Ir2NiSi6 [I4/mmm], (100) facet, 7.9 Å film by vdW-DF-cx -> work function 4.8 eV
CaFeCoP2 [I-4m2], (100) surface, 7.6 Å film by DFT (PBE) (remark: doubtful) -> work function 4.2 eV
t-tellurium, (10-11) facet, 11.6 Å film by DFT (PBE) -> work function 4.4 eV; vs observed: Te (P3121): work function = 4.73 eV (approximate, photoelectric threshold)
MoGeSi [Cmmm], (100) facet, 7.0 Å film by DFT (PBE) -> work function 4.2 eV
ZrNiSi2 [Pmn21], (100) facet, 7.7 Å film by optB86b-vdW -> work function 4.2 eV
bcc Fe [Im-3m], (111) surface, 9.8 Å film by DFT (PBEsol) -> work function 4.0 eV; vs observed: work function = 4.81 eV (bcc, single crystal, (111) face, photoemission)
Hf3TaS3Se5 [Pm], sheet, 2 layers by PBE+D3(BJ) -> work function 5.1 eV
NbW2S6 [Cm], 2D sheet, 1 layer by r2SCAN+rVV10 -> work function 5.9 eV
C (carbon), N_C defect in a sheet, 1 in 32 by hybrid DFT (HSE06) (remark: doubtful) -> work function 3.5 eV
PdNiBi2 [P-3m1], (11-20) facet, 6.3 Å film by DFT (PBE) -> work function 4.2 eV
S-phase MgCuAl2, (001) facet, 3.6 Å film by DFT (r2SCAN) -> work function 4.2 eV
CoNi2Si6 [Immm], (100) surface, 3.8 Å film by DFT (r2SCAN) -> work function 4.7 eV
Hf2CN [R-3m], (11-20) facet, 8.0 Å film by DFT (PBE) -> work function 2.9 eV
Hf2ZrSe4Te2 [C2/m], sheet, 1 layer by PBE+D3(BJ) -> work function 4.9 eV
1T-tantalum disulfide, 2D sheet, 2 layers by DFT (PBE) -> work function 5.1 eV; vs observed: TaS2 (P-3m1): work function = 5.2 eV
ZrTaN2 [C2/m], (010) surface, 7.6 Å film by DFT (LDA) -> work function 3.6 eV
PtNiGeSi [P21/m], (010) facet, 3.5 Å film by optB88-vdW -> work function 4.6 eV
NbP (niobium phosphide) [I41md], (110) facet, 8.2 Å film by DFT (PBEsol) -> work function 4.0 eV
VOCl (vanadium(III) oxychloride) [Pmmn], 2D sheet, 1 layer by rev-vdW-DF2 -> work function 5.4 eV
Fe4Ni [I4/m], (110) facet, 4.4 Å film by DFT (PBEsol) -> work function 4.2 eV
In3GaSe3S, Pb_In defect (next to 1 In, 1 S and 2 Se) in a sheet, 16.7% Pb by DFT (PBEsol) -> work function 4.6 eV
FeB-type titanium monosilicide [Pnma], (100) facet, 16.3 Å film by DFT (LDA) -> work function 3.2 eV
NbVN2 [P3m1], (11-20) facet, 4.7 Å film by WC -> work function 3.5 eV
AuCu4Al5 [Cm], (010) facet, 8.2 Å film by DFT (r2SCAN) -> work function 4.8 eV
HfZrO3Te, v_Zr^0 defect in a sheet, 24-atom cell by DFT (PBEsol) (remark: doubtful) -> work function 5.3 eV
WMo2 [Fmmm], (010) facet, 11.1 Å film by DFT (PBEsol) -> work function 4.7 eV
Pd2GeSi [P4/mmm], (110) surface, 8.6 Å film by DFT (PBEsol) -> work function 4.6 eV
HfTiS2Se2, 2D sheet by DFT (PBEsol) -> work function 5.5 eV
LaIrSi3 [I4mm], (100) surface, 8.6 Å film by DFT (PBE) -> work function 4.0 eV
Mn2ZnAl [P4/mmm], (110) facet, 5.8 Å film by revPBE -> work function 3.9 eV
LiSn2As2 [R-3m], (11-20) facet, 4.0 Å film by DFT (r2SCAN) -> work function 4.2 eV
PbSi4Ge5 [I-4m2], (100) facet, 6.1 Å film by AM05 (remark: doubtful: the cells may differ in a second way, such as a distortion that only some of them made, so their differences needn't come from the stated change) -> work function 4.2 eV